L12 TiIr3: theory against experiment

Volume
- calculated, PET-MAD-S 1.6 (machine-learned potential): 14.32 Å³/atom
- calculated, HISS+SOC: 13.96 Å³/atom
- calculated, DFT-HSE06: 14.1 Å³/atom
- calculated, vdW-DF2: 15.66 Å³/atom
- calculated, vdW-DF-C09: 14.14 Å³/atom
- calculated, DFT-PBEsol: 14.08 Å³/atom
- calculated, SOGGA: 13.97 Å³/atom
- calculated, PET-OMAD-S (machine-learned potential): 14.06 Å³/atom
- calculated, MACE-MPA-0 (machine-learned potential): 14.61 Å³/atom
- calculated, DFT (LDA): 13.82 Å³/atom
- calculated, rev-vdW-DF2: 14.32 Å³/atom
- calculated, DFT-PBE: 14.54 Å³/atom
- calculated, OFR2: 14.18 Å³/atom
- calculated, DFT-r2SCAN: 14.28 Å³/atom
- expt.: 14.21 Å³/atom (diffraction)
- expt.: 14.36 Å³/atom (diffraction)

Lattice constant a
- calculated, DFT-PBEsol: 3.834 Å
- calculated, DFT-r2SCAN: 3.851 Å
- expt.: 3.847 Å (L1_2)
- expt.: 3.85 Å (AuCu3 type)
- expt.: 3.858 Å (diffraction)
- expt.: 3.845 Å (diffraction)